Computed values

- MnFeSi8 (manganese iron silicide) (space group Cmmm): GGA-PBEsol formation energy -0.23 eV/atom
- rhombohedral LAO, +0.8% biaxial strain in the (10-10) plane: B3LYP calculated smallest direct gap 5.748 eV; vs measured: unstrained LaAlO3 (R-3c): band gap = 5.6 eV (single crystal, optical measurement)
- Ti3TaNi2 (space group Fmm2): GGA-PBEsol bulk modulus 172 GPa
- Pb7SnS8 (space group P4/mmm): PET-OMat-S (machine-learned potential) shear modulus (Hill average) 26.29 GPa, Young's modulus (Hill average) 67.24 GPa, elastic constant C11 123.2 GPa, elastic constant C12 14.52 GPa, elastic constant C13 14.41 GPa, elastic constant C33 123.6 GPa